DFT results

- hexagonal germanium oxide, (0001) face, t$_{film}$ = 7.6 Å: PBE+D3 ionization potential 8.09 eV
- monoclinic Ca1 Hf1 Rb2 Se4 (C2/m), (010) face, t$_{film}$ = 10.1 Å: GGA-PBEsol ionization potential 3.99 eV
- rhombohedral antimony tritelluride (R$\bar{3}$m), 2D slab, 1 ML: optB88-vdW ionization potential 5.22 eV
- orthorhombic Ge1 Si3 Sn2 (Imm2), (100) face, H-passivated thin film, t = 8.2 Å: HSE06@PBE ionization potential 4.83 eV
- TiC (P63/mmc), (0001) surface, 4.3 Å film: rVV10 ionization potential 4.61 eV
- rock-salt ScN (Fm-3m), (001) surface, 6.8 Å film: LAK ionization potential 3.76 eV
- elemental silicon, (111) face, H-passivated thin film, t = 15.8 Å: HSE ionization potential 5.11 eV
- Pb3Se2Te (Immm), (001) surface, 19.8 Å film: DFT-LDA ionization potential 4.72 eV
- ScInGaN3 (P3m1), (11-20) surface, 9.5 Å film: r²SCAN ionization potential 4.58 eV
- tin(IV) selenide, 2D slab, at an in-plane biaxial strain of +1.5%: HSE ionization potential 6.64 eV
- rhombohedral copper indium selenide (R3m), (11$\bar{2}$0) face, t$_{film}$ = 6.1 Å: GGA-PBE ionization potential 4.98 eV [lab value: CuInSe2 (I-42d): ionisation energy = 5.65 eV (single crystal, (011) face, photoelectron spectroscopy)]
- erlichmanite (osmium(IV) sulfide), (001) face, t$_{film}$ = 11.2 Å: GGA-PBEsol ionization potential 4.98 eV
- monoclinic Hf1 S4 Se2 Sn2 (Cm), 2D slab, 2L: optB88-vdW (remark: doubtful) ionization potential 6.68 eV
- trigonal platinum(IV) sulfide (P$\bar{3}$m1), 2D slab, 4L: rev-vdW-DF2 ionization potential 5.70 eV
- monoclinic lutetium orthotantalate (P2/c), (001) face, t$_{film}$ = 5.2 Å: GGA-PBE ionization potential 6.76 eV
- trigonal Al2 As2 Ga1 P1 (P3m1), (11$\bar{2}$0) face, t$_{film}$ = 5.9 Å: r²SCAN ionization potential 5.60 eV
- zinc(II) oxide, (10$\bar{1}$0) surface slab, thickness t ≈ 8 Å: PBEsol+D3 ionization potential 5.86 eV
- trigonal Be1 O2 Zn1 (P3m1), (11$\bar{2}$0) face, t$_{film}$ = 8.9 Å: DFT-LDA ionization potential 6.23 eV
- orthorhombic ordered Ga$_{0.8}$Al$_{0.2}$As$_{0.8}$Sb$_{0.2}$ (Imm2), (100) face, t$_{film}$ = 6.2 Å: GGA-PBE ionization potential 4.72 eV
- InTe (P63/mmc), sheet, 1 layer: PBE+D3(BJ) ionization potential 5.46 eV
- orthorhombic Cl1 F1 O1 Pb2 (Cmme), (110) face, t$_{film}$ = 8.0 Å: GGA-PBE ionization potential 5.52 eV
- Al4 O1 S1 Se1 Te1, 2D slab: GGA-PBEsol (remark: doubtful) ionization potential 4.53 eV
- WSSe (P-3m1), sheet, 4 layers: vdW-DF-cx ionization potential 4.57 eV
- rutile magnesium difluoride, (001) face, t$_{film}$ = 7.6 Å: rVV10 ionization potential 7.90 eV